Relaxed structures from a DFT study of interstitial Ti in ZrSiO4 (I41/amd)

They can include metastable forms and reference structures, such as a clean host or a free molecule. Learned potentials proposed many of the starting structures, and made any amorphous part.

A periodic cell (O64Si16TiZr16, charge +1, net moment 3 μB), relaxed in DD-RSH-CAM with forces of up to 0.13 eV/Å left:
97
Lattice="6.6226 -6.6226 5.988 6.6226 6.6226 5.988 -6.6226 -6.6226 5.988" pbc="T T T"
Ti 1.648 0.029 1.493
O -1.265 -1.733 2.685
O 1.155 -1.638 2.664
Si -0.052 -1.668 3.749
Zr 3.369 1.668 3.753
O 3.32 -0.455 4.148
O 3.322 -2.89 4.192
O 0.009 -2.873 4.82
O -0.044 -0.438 4.804
Zr 0.022 -4.977 5.219
Si 3.304 -1.652 5.24
O 4.486 -4.972 5.636
O -2.083 -4.859 5.56
O 2.089 1.637 5.609
O 4.507 1.65 5.649
O 2.087 -4.985 5.662
O -4.554 -5.082 5.883
O 2.09 -1.651 6.307
O 4.511 -1.643 6.315
Si 3.294 -4.975 6.738
Si -3.169 -4.861 6.716
Zr -0.009 -1.669 6.738
Zr 6.613 -1.647 6.732
Si 3.284 1.644 6.71
Zr 6.494 4.842 6.676
O -0.018 -6.175 7.143
O 6.518 -3.716 7.136
O 6.625 0.412 7.148
O 6.639 2.797 7.127
O 6.328 -6.124 7.218
O -0.011 -3.763 7.157
O -3.032 -6.123 7.745
O 3.313 -6.175 7.82
O 3.306 -3.763 7.804
O -3.221 -3.716 7.825
O 3.287 0.441 7.793
O 3.275 2.847 7.793
Zr 3.291 -8.281 8.226
Si 0.002 -4.974 8.224
Si 6.465 -4.861 8.246
Zr 3.305 -1.67 8.223
Si 6.625 1.615 8.22
Zr -3.2 -8.403 8.285
O 7.82 -1.673 8.645
O -1.215 -1.644 8.645
O -1.146 -8.301 8.654
O 1.238 -8.273 8.657
O 1.206 -1.651 8.654
O 5.399 -1.67 8.664
O 7.85 -5.082 9.078
O -1.19 -4.972 9.326
O 1.208 -4.985 9.3
O 5.406 1.636 9.268
O 7.821 1.629 9.309
O 5.379 -4.859 9.402
Si 0.043 -8.291 9.735
Zr 3.276 -4.976 9.742
Si -0.009 -1.652 9.72
Si 6.617 -1.673 9.728
Zr 3.331 1.645 9.667
Zr 9.914 1.628 9.736
O 3.311 -7.085 10.149
O 3.286 -2.873 10.142
O 9.905 -0.458 10.146
O 3.254 -9.519 10.159
O 9.894 -2.881 10.15
O 3.34 -0.439 10.158
O 0.024 -9.504 10.8
O 0.014 -7.081 10.804
O -0.027 -2.89 10.769
O 6.665 -2.897 10.791
O -0.024 -0.455 10.813
O 6.607 -0.462 10.8
Zr -0.074 -11.578 11.211
Si 3.301 -8.296 11.222
Zr 0.003 -4.994 11.215
Si 3.348 -1.668 11.214
Si 9.876 -1.668 11.215
Zr 6.588 -4.977 11.281
O 2.098 -4.994 11.64
O 4.512 -4.987 11.682
O 2.099 -8.295 12.306
O 4.519 -8.293 12.287
O 4.561 -1.733 12.278
O 8.68 -1.65 12.293
O 11.064 -1.678 12.296
O 2.14 -1.638 12.298
Si 3.293 -5.008 12.73
Zr 6.629 -1.658 12.722
O 6.631 -6.181 13.157
O 6.643 -3.776 13.157
O 3.293 -6.21 13.802
O 3.28 -3.826 13.824
Zr 3.304 -8.268 14.22
Si 6.635 -4.978 14.24
O 5.411 -4.972 15.301
O 7.829 -4.984 15.342

A periodic cell (O64Si16TiZr16, charge -2), relaxed in HSE06 with forces of up to 0.15 eV/Å left:
97
Lattice="6.6226 -6.6226 5.988 6.6226 6.6226 5.988 -6.6226 -6.6226 5.988" pbc="T T T"
O -1.237 -1.691 2.648
O 1.185 -1.598 2.651
Si -0.025 -1.612 3.725
Zr 3.329 1.698 3.681
O 3.088 -3.039 4.115
O 3.372 -0.44 4.062
O 0.021 -2.827 4.788
O -0.055 -0.378 4.765
Zr -0.003 -5.04 5.182
O 2.096 1.832 5.622
O 4.632 1.991 5.604
O 2.171 -5.29 5.677
O 4.6 -5.062 5.661
O -4.549 -5.005 5.678
O -2.129 -4.957 5.651
Si 3.463 -0.585 5.675
Ti 1.881 -3.216 5.808
O 4.546 -1.611 6.373
O 2.142 -1.283 6.386
Si 3.398 1.468 6.64
Si 3.405 -5.144 6.73
Si -3.317 -5.02 6.729
Zr 6.603 -1.669 6.739
Zr 6.635 4.955 6.732
Zr -0.027 -1.595 6.752
O 0.162 -3.813 7.11
O 6.625 -3.763 7.144
O 6.565 0.44 7.119
O -0.028 -6.257 7.192
O 6.621 -6.201 7.157
O 6.699 2.877 7.168
O 3.207 -3.761 7.601
O -3.301 -6.226 7.8
O -3.336 -3.787 7.798
O 3.348 2.772 7.766
O 3.406 -6.262 7.872
O 3.318 0.441 8.039
Zr 3.306 -8.432 8.197
Si 0.046 -5.004 8.202
Si 6.621 -4.977 8.218
Si 6.629 1.64 8.213
Zr -3.333 -8.382 8.347
Zr 3.323 -1.648 8.325
O 7.836 -1.676 8.627
O -1.233 -8.34 8.674
O 1.216 -8.29 8.668
O -1.22 -1.68 8.688
O 1.241 -1.684 8.691
O 5.412 -1.707 8.68
O 1.252 -5.014 9.292
O 7.843 -4.981 9.278
O -1.186 -4.918 9.251
O 5.381 -4.931 9.255
O 7.858 1.552 9.251
O 5.414 1.653 9.277
Si -0.015 -8.287 9.731
Si 0.014 -1.662 9.734
Si 6.645 -1.709 9.728
Zr 3.335 1.628 9.746
Zr 9.954 1.63 9.676
Zr 3.33 -5.055 9.752
O 3.278 -9.523 10.123
O 9.904 -2.868 10.086
O 9.957 -0.49 10.117
O 3.312 -7.101 10.17
O 3.313 -2.94 10.15
O 3.324 -0.509 10.235
O -0.006 -9.492 10.818
O -0.054 -7.052 10.782
O 0.065 -2.868 10.808
O 6.631 -2.929 10.781
O 6.646 -0.537 10.819
O 0.023 -0.445 10.806
Zr 0.023 -11.594 11.213
Si 3.279 -8.325 11.223
Zr 6.686 -4.96 11.239
Zr -0.007 -4.94 11.204
Si 9.939 -1.691 11.202
Si 3.32 -1.745 11.275
O 2.111 -5.022 11.638
O 4.546 -5.011 11.618
O 4.464 -8.362 12.309
O 2.048 -8.3 12.273
O 4.542 -1.756 12.323
O 2.1 -1.739 12.335
O 8.739 -1.702 12.299
O 11.164 -1.687 12.266
Si 3.338 -5.019 12.693
Zr 6.612 -1.669 12.712
O 6.679 -6.102 13.136
O 6.629 -3.706 13.165
O 3.343 -6.234 13.761
O 3.348 -3.805 13.75
Zr 3.32 -8.302 14.202
Si 6.654 -4.925 14.225
O 5.427 -4.964 15.284
O 7.845 -4.926 15.324

A periodic cell (O64Si16TiZr16, charge -2, net moment 2 μB), relaxed in DD-RSH-CAM with forces of up to 0.20 eV/Å left:
97
Lattice="6.6226 -6.6226 5.988 6.6226 6.6226 5.988 -6.6226 -6.6226 5.988" pbc="T T T"
O -1.228 -1.7 2.647
O 1.182 -1.605 2.663
Si -0.028 -1.616 3.729
Zr 3.33 1.697 3.675
O 3.136 -3.054 4.088
O 3.386 -0.443 4.067
O 0.021 -2.806 4.804
O -0.066 -0.38 4.762
Zr -0.021 -5.044 5.19
O -2.148 -4.97 5.649
O 2.096 1.813 5.616
O 4.627 1.982 5.605
O 2.205 -5.251 5.667
O 4.612 -5.073 5.66
O -4.553 -5.001 5.682
Si 3.454 -0.592 5.675
Ti 1.884 -3.227 5.864
O 4.531 -1.596 6.402
O 2.13 -1.274 6.362
Si 3.397 1.461 6.636
Si 3.43 -5.151 6.731
Si -3.326 -5.02 6.729
Zr 6.597 -1.669 6.739
Zr 6.642 4.955 6.737
Zr -0.054 -1.568 6.76
O 0.144 -3.807 7.131
O 6.622 -3.769 7.145
O 6.568 0.447 7.123
O -0.019 -6.241 7.189
O 6.625 -6.198 7.161
O 6.7 2.869 7.162
O 3.253 -3.814 7.656
O -3.308 -6.213 7.803
O -3.329 -3.791 7.795
O 3.343 2.762 7.763
O 3.412 -6.279 7.856
O 3.318 0.447 8.042
Zr 3.308 -8.434 8.199
Si 0.043 -5.002 8.209
Si 6.624 -4.978 8.216
Si 6.634 1.643 8.212
Zr 3.314 -1.651 8.331
Zr -3.327 -8.397 8.361
O 7.823 -1.679 8.628
O -1.217 -8.335 8.668
O 1.212 -8.293 8.67
O -1.214 -1.661 8.686
O 1.224 -1.657 8.687
O 5.414 -1.705 8.687
O 1.243 -5.021 9.292
O 7.84 -4.976 9.273
O -1.181 -4.928 9.256
O 5.397 -4.942 9.258
O 7.854 1.56 9.25
O 5.424 1.662 9.274
Si -0.013 -8.287 9.732
Zr 3.332 -5.051 9.737
Si 0.011 -1.656 9.738
Si 6.639 -1.71 9.729
Zr 3.334 1.628 9.745
Zr 9.957 1.638 9.653
O 3.279 -9.517 10.128
O 9.908 -2.863 10.083
O 9.947 -0.5 10.114
O 3.31 -7.105 10.17
O 3.306 -2.929 10.157
O 3.321 -0.516 10.234
O -0.009 -9.485 10.818
O -0.059 -7.062 10.787
O 0.061 -2.862 10.801
O 6.634 -2.926 10.778
O 0.018 -0.451 10.812
O 6.646 -0.55 10.821
Zr 0.026 -11.592 11.212
Si 3.274 -8.32 11.221
Zr 6.685 -4.955 11.225
Zr -0.009 -4.941 11.202
Si 9.941 -1.692 11.2
Si 3.318 -1.741 11.279
O 2.118 -5.023 11.626
O 4.539 -5.01 11.607
O 4.455 -8.352 12.307
O 2.052 -8.302 12.274
O 4.539 -1.75 12.32
O 2.105 -1.735 12.337
O 8.747 -1.704 12.296
O 11.159 -1.693 12.262
Si 3.337 -5.025 12.678
Zr 6.609 -1.664 12.716
O 6.664 -6.091 13.136
O 6.634 -3.709 13.159
O 3.345 -6.234 13.744
O 3.349 -3.817 13.731
Zr 3.306 -8.3 14.201
Si 6.653 -4.916 14.221
O 5.437 -4.96 15.278
O 7.838 -4.928 15.316

A periodic cell (O64Si16TiZr16, charge -2), relaxed in DD-RSH-CAM:
97
Lattice="6.6226 -6.6226 5.988 6.6226 6.6226 5.988 -6.6226 -6.6226 5.988" pbc="T T T"
O -1.229 -1.688 2.647
O 1.181 -1.596 2.65
Si -0.024 -1.604 3.722
Zr 3.329 1.698 3.678
O 3.098 -3.067 4.085
O 3.369 -0.447 4.078
O 0.044 -2.802 4.786
O -0.053 -0.374 4.757
Zr -0.02 -5.055 5.192
O 2.099 1.82 5.616
O 4.625 1.972 5.601
O 2.199 -5.263 5.665
O 4.604 -5.064 5.658
O -4.554 -5.002 5.681
O -2.155 -4.961 5.652
Si 3.457 -0.588 5.686
Ti 1.904 -3.208 5.799
O 4.544 -1.589 6.394
O 2.154 -1.295 6.405
Si 3.393 1.466 6.639
Si 3.417 -5.146 6.726
Si -3.33 -5.019 6.732
Zr 6.601 -1.668 6.74
Zr 6.638 4.956 6.734
Zr -0.049 -1.573 6.752
O 0.176 -3.823 7.114
O 6.622 -3.769 7.144
O 6.57 0.448 7.121
O -0.024 -6.254 7.2
O 6.621 -6.194 7.157
O 6.695 2.869 7.166
O 3.22 -3.774 7.599
O -3.31 -6.214 7.805
O -3.339 -3.794 7.801
O 3.347 2.767 7.762
O 3.41 -6.259 7.865
O 3.317 0.452 8.048
Zr 3.305 -8.43 8.196
Si 0.051 -5.004 8.204
Si 6.62 -4.977 8.216
Si 6.632 1.642 8.213
Zr 3.324 -1.633 8.347
Zr -3.333 -8.391 8.353
O 7.828 -1.683 8.63
O -1.229 -8.338 8.679
O 1.207 -8.292 8.67
O -1.214 -1.675 8.694
O 1.235 -1.679 8.701
O 5.419 -1.709 8.687
O -1.177 -4.919 9.25
O 7.855 1.553 9.247
O 1.248 -5.015 9.294
O 7.835 -4.975 9.274
O 5.388 -4.934 9.252
O 5.421 1.655 9.274
Si -0.017 -8.287 9.733
Zr 3.332 -5.059 9.747
Si 0.013 -1.662 9.739
Si 6.644 -1.718 9.73
Zr 3.333 1.633 9.745
Zr 9.96 1.612 9.655
O 3.274 -9.514 10.121
O 9.907 -2.866 10.087
O 9.953 -0.503 10.114
O 3.306 -7.106 10.169
O 3.316 -2.932 10.155
O 3.325 -0.516 10.242
O -0.011 -9.485 10.819
O -0.055 -7.059 10.784
O 0.058 -2.862 10.811
O 6.634 -2.932 10.781
O 6.649 -0.559 10.822
O 0.021 -0.453 10.81
Zr 0.023 -11.594 11.213
Si 3.268 -8.323 11.22
Zr 6.688 -4.957 11.235
Zr -0.01 -4.94 11.202
Si 9.941 -1.695 11.201
Si 3.322 -1.745 11.28
O 2.119 -5.023 11.63
O 4.539 -5.015 11.611
O 4.439 -8.359 12.308
O 2.045 -8.301 12.27
O 4.538 -1.753 12.325
O 2.106 -1.74 12.335
O 8.749 -1.702 12.298
O 11.158 -1.689 12.265
Si 3.338 -5.024 12.683
Zr 6.611 -1.667 12.717
O 6.676 -6.078 13.134
O 6.63 -3.701 13.166
O 3.351 -3.819 13.738
O 3.342 -6.234 13.75
Zr 3.317 -8.307 14.199
Si 6.655 -4.912 14.224
O 5.436 -4.963 15.279
O 7.836 -4.922 15.323

A periodic cell (O64Si16TiZr16, charge +3, atomic moments summing to 0.9 μB), relaxed in r2SCAN:
97
Lattice="6.6226 -6.6226 5.988 6.6226 6.6226 5.988 -6.6226 -6.6226 5.988" pbc="T T T"
O 1.234 -1.786 2.636
O -1.229 -1.924 2.713
Si 0.092 -1.848 3.741
Zr 3.326 1.665 3.741
O 3.287 -2.882 4.185
O 3.279 -0.438 4.16
O -0.207 -0.378 4.464
O 0.089 -2.883 4.931
Si 3.287 -1.651 5.243
Zr -0.006 -4.994 5.27
O -4.573 -5.016 5.68
O 2.094 -5.031 5.7
O -2.113 -4.939 5.669
O 4.559 -4.93 5.684
O 2.074 1.61 5.667
O 4.517 1.643 5.668
O 4.51 -1.667 6.315
O 2.049 -1.591 6.305
Si -3.336 -4.956 6.741
Si 3.327 -4.946 6.738
Zr 6.616 -1.612 6.714
Si 3.298 1.594 6.724
Zr 6.65 4.873 6.701
Zr -0.009 -1.693 6.838
O 6.712 -3.725 7.054
O 6.61 2.848 7.146
O -0.03 -6.184 7.164
O -0.006 -3.747 7.215
O 6.602 0.436 7.176
O 6.414 -6.232 7.524
O -3.343 -6.169 7.824
O 3.464 -6.191 7.836
O -3.335 -3.725 7.8
O 3.223 -3.74 7.823
O 3.328 0.413 7.818
O 3.263 2.813 7.796
Zr 3.152 -8.456 8.167
Zr -3.297 -8.273 8.244
Si -0.038 -4.981 8.249
Si 6.715 -4.761 8.243
Zr 3.309 -1.627 8.224
Si 6.615 1.648 8.253
O -1.239 -8.258 8.646
O 5.396 -1.682 8.649
O 1.184 -8.217 8.65
O 7.833 -1.657 8.65
O -1.222 -1.623 8.689
O 1.208 -1.609 8.693
Ti 5.101 -6.616 8.989
O -1.238 -4.971 9.327
O 1.184 -5.012 9.322
O 7.857 -4.821 9.348
O 5.395 -4.684 9.272
O 5.396 1.697 9.324
O 7.834 1.673 9.322
Si -0.038 -8.247 9.723
Si 6.614 -1.632 9.719
Zr 3.31 1.643 9.748
Zr 9.923 1.659 9.729
Zr 3.151 -4.774 9.804
Si -0.01 -1.617 9.77
O 3.222 -9.49 10.15
O 3.463 -7.04 10.137
O 9.948 -2.873 10.163
O 3.262 -2.797 10.175
O 3.329 -0.397 10.154
O 9.939 -0.427 10.165
O -0.007 -9.482 10.758
O -0.029 -7.045 10.809
O 0.01 -2.871 10.809
O 6.611 -2.832 10.827
O 6.602 -0.42 10.796
O -0.023 -0.425 10.888
Zr -0.008 -11.536 11.134
Si 3.326 -8.285 11.235
Zr -0.044 -4.981 11.248
Si 9.943 -1.651 11.226
Si 3.298 -1.578 11.248
Zr 6.651 -4.856 11.272
O 4.515 -4.939 11.618
O 2.072 -4.933 11.673
O 4.558 -8.3 12.288
O 2.093 -8.201 12.273
O 8.695 -1.673 12.287
O 11.138 -1.669 12.341
O 2.074 -1.594 12.305
O 4.517 -1.629 12.304
Si 3.32 -4.956 12.734
Zr 6.579 -1.626 12.713
O 6.6 -6.182 13.072
O 6.633 -3.735 13.151
O 3.316 -6.18 13.794
O 3.326 -3.735 13.797
Zr 3.3 -8.266 14.231
Si 6.614 -4.989 14.19
O 5.401 -4.984 15.271
O 7.832 -4.996 15.267
